Calculated properties

sulphur dioxide in #19 / r2SCAN+D4 / cell volume per atom 17.3 Å³/atom; vs measured: SO2 (Aea2): volume = 18.45 Å³/atom (143 K, diffraction)